r²SCAN gives HfSc3N4 (Pm-3m) a speed of sound (shear waves, polycrystal) of 5.239 km s⁻¹ and a Debye temperature from elastic wave velocities of 764.9 K.
As measured, MgO (Fm-3m) has an ionisation energy of 9.1 eV (UPS). GGA-PBE predicts that the (110) surface of MgO (Fm-3m) (11.9 Å film) has a VBM depth below vacuum of 4.66 eV.
PBE+D3(BJ) predicts that trigonal ordered Ga$_{0.5}$Al$_{0.5}$P (P3m1) (remark: doubtful: it includes the strain energy of another functional's geometry) has an E$_{form}$ of -0.48 eV per atom.
GGA-PBEsol gives monoclinic tin silicide (SnSi$_{2}$) (Cm) a Debye temperature from elastic wave velocities of 375.7 K.
r²SCAN gives the (010) surface plane of orthorhombic GaIn$_{2}$AsSb$_{2}$ (Imm2) (t$_{film}$ = 11.4 Å) a computed VBM–CBM gap of 0.00 eV.
GGA-PBEsol predicts that the $\mathrm{Al_{Ta}}$ defect in rhombohedral W$_{2}$CTa (R-3m) (1 in every 7 substituted) has a N(E) within ~0.4 eV of E$_{F}$ of 0.508 states/eV per atom.
In experiments on TiNiGa (P-62m), a = 6.798, c = 3.167 Å (diffraction). GGA-PBEsol gives hexagonal Ti-Ni-Ga compound TiNiGa (P-62m) an a of 6.705 Å, a c-axis lattice parameter of 3.105 Å, a density of 7.263 g cm⁻³, an average nearest-neighbor distance ⟨d$_{NN}$⟩ of 2.474 Å and a shortest interatomic contact of 2.399 Å.
GGA-PBEsol predicts that monoclinic ordered CaBr$_{1.5}$Cl$_{0.5}$ (Pm) has a density of 3.194 g cm⁻³, an average nearest-neighbor distance ⟨d$_{NN}$⟩ of 2.800 Å, an a of 6.436 Å, a lattice parameter b of 4.257 Å, a c-axis lattice parameter of 6.747 Å and a ∠(a, c) of the conventional cell of 92.04 degrees.
GGA-PBE predicts that the $\mathrm{V_{S}}^{0}$ defect (site 3 of 5) in monoclinic zinc sulfide (ZnS) (Cm) (S-rich limit, 30-atom supercell) has an E$_{form}$ of 3.77 eV.
r²SCAN gives a (001) slab of Co-Cu-Al compound Co$_{2}$CuAl (~8 Å thick, indexed on the ordered crystal's axes, outermost Al replaced by Zn) a computed VBM–CBM gap of 0.00 eV.
HSE gives cubic yttrium scandium fluoride (YScF$_{6}$) (Fm-3m) (remark: doubtful: it includes the strain energy of another functional's geometry) a mixing energy relative to ScF$_{3}$ and YF$_{3}$ in the Pm-3m structure of -2.318 meV per atom.
PET-MAD-S 1.6 (machine-learned potential) predicts that cubic Ru-Rh-Al compound Ru$_{3}$RhAl$_{4}$ (Im-3m) has a VRH shear modulus G of 114.6 GPa, a VRH Young's modulus of 288.7 GPa, a maximum phonon frequency at Γ (simulation cell) of 356.2 cm-1, a mixing energy relative to RhAl and RuAl in the Pm-3m structure of -30.50 meV per atom, a Poisson's ratio (Voigt–Reuss–Hill average) of 0.260 and a longitudinal wave speed c$_{L}$ in a polycrystal of 6.620 km s⁻¹.
rev-vdW-DF2 predicts that a sheet of Mo2Te3S (Cm) (1 layer) (remark: doubtful) has a VBM depth below vacuum of 4.92 eV.
HSE gives Ti substituting for Sb (site 2 of 2) in GeBi2Sb2Te7 (P3m1) (1 in 6) a computed E$_{gap}$ (HOMO-LUMO) of 0.299 eV, a net spin magnetic moment per cell of 1.001 Bohr magnetons and a highest spin moment of any atom of 1.034 Bohr magnetons.
Experimentally, ZnSe (cubic, F-43m) has an electron affinity of 4.09 eV. GGA-PBE predicts that the (10-10) surface plane of wurtzite zinc selenide (t$_{film}$ = 3.5 Å) has a conduction band minimum below the vacuum level of 3.55 eV.
GGA-PBE predicts that orthorhombic SrSiN$_{2}$ (Cmce) (remark: doubtful: it includes the strain energy of another functional's geometry) has an E$_{form}$ of -1.18 eV per atom.
As measured, SiO2 (amorphous) has an ionisation energy of 9.4 eV. HSE06@PBE gives the (100) surface plane of stishovite (silica) (t$_{film}$ = 8.5 Å) a VBM depth below vacuum of 10.03 eV.
r²SCAN predicts that alpha-Al$_{11}$La$_{3}$ has a N(E) within ~0.4 eV of E$_{F}$ of 0.334 states/eV per atom.
GGA-PBE predicts that cubic vanadium cobalt silicide (VCoSi) (F-43m) has a computed minimum vertical band gap of 1.058 eV.
GGA-PBEsol predicts that monoclinic Zn$_{4}$TeS$_{2}$Se (Pm) has a density of 4.995 g cm⁻³, an average nearest-neighbor distance ⟨d$_{NN}$⟩ of 2.374 Å, an a of 6.866 Å, a lattice parameter b of 3.971 Å, a c-axis lattice parameter of 6.879 Å and a ∠(a, c) of the conventional cell of 109.4 degrees.
GGA-PBE gives monoclinic AlIn$_{2}$PAs$_{2}$ (Cm) a hole effective mass (harmonic mean over directions) of 0.094 m0, a VRH shear modulus G of 31.72 GPa and a VRH Young's modulus of 80.53 GPa.
GGA-PBE gives the $\mathrm{N_{O}}$ defect (3-fold site) in monoclinic barium bismuthate (C2/m) (16.7% N doping) a N(E) within ~0.4 eV of E$_{F}$ of 0.194 states/eV per atom.
PET-OMat-S+D3(BJ) (machine-learned potential) predicts that the $\mathrm{Sn_{In}}$ defect (site 1 of 5) in trigonal In$_{5}$BN$_{4}$P$_{2}$ (P3m1) (1 in every 15 substituted) has a ΔE$_{sub}$ of 0.41 eV.
GGA-PBE predicts that a two-dimensional structure of In₂AlGaSe₂Te₂ (remark: doubtful: the cell and its end members may not have kept one structure) has a mixing energy relative to isostructural InGaSeTe and InAlSeTe sheets of -3.974 meV per atom.